Computed values

Task: estimate the G0W0+BSE result for Cs2SbOF5 in I4mm (cell parameters taken from Cs2BiOF5).
Answer: lowest direct exciton binding energy 3.122 eV, photon energy of the first optically allowed exciton resonance 3.763 eV and real part of the complex refractive index at 589 nm with excitonic effects 1.461

Task: estimate the DFT (PBEsol) result for PdAu in Cm.
Answer: atomic volume 16 Å^3/atom

Task: estimate the DFT-LDA result for FeInF6 in R-3 (remark: not the ground state).
Answer: net magnetic moment μ 0.6 μB per atom

Q: What does DFT (PBEsol) give for Sn2MnTe4 in C2/m?
A: The atomic volume is 29 Å^3/atom.

Task: estimate the DFT (PBEsol) result for NaAgS in F-43m.
Answer: calculated min. direct gap 0.247 eV

Task: estimate the r2SCAN meta-GGA result for Mg2CdZnO4 in I-42m (+2.4% biaxial strain in the (001) plane).
Answer: unit cell dimension a 4.821 Å, c 8.859 Å, mass per unit volume 4.683 g/cc, average nearest-neighbor distance 2.009 Å, minimum distance from Cd to its nearest neighbors 2.194 Å and distance from Cd to its farthest first-shell neighbor 2.194 Å

Q: What does HSE06 hybrid DFT give for B20 RuSi ((111) plane strained biaxially by -3%, remaining dimensions unchanged) (remark: doubtful)?
A: The calculated bandgap energy is 0.5 eV.
When unstrained RuSi (P213) is measured, the band gap is 0.26 eV (electrical transport).

Task: estimate the HSE06 hybrid DFT result for CaPtSi2 in P63/mmc.
Answer: density of states N(E) averaged over approximately EF ± 0.2 eV 0.323 states/eV per atom

Task: estimate the DFT (PBEsol) result for Zr3CoNi2Zn3 in P-62m.
Answer: elastic modulus C13 135.7 GPa, elastic modulus C33 160.0 GPa, elastic modulus C44 76.26 GPa, max. atomic spin moment ms 0.281 μB, Voigt-Reuss-Hill Poisson ratio ν_VRH 0.367 and longitudinal wave velocity of the polycrystalline aggregate 5.096 km/s

Task: estimate the rigid-ion Morse (force field) result for NiAs-type BaO (under biaxial strain of +1% in the (10-10) plane).
Answer: lowest Γ-point phonon frequency excluding acoustic modes (imaginary reported as negative) 82.24 1/cm

Task: estimate the MACE-MPA-0 (machine-learned potential) result for VNiSb in F-43m (at 2.5 GPa) (remark: without LO-TO splitting).
Answer: top zone-centre optical mode 216 1/cm

Q: What does r2SCAN meta-GGA give for ordered AlP0.5Sb0.5 in R3m (+2.25% uniaxial strain parallel to [0001])?
A: The calculated bandgap energy is 0.6 eV.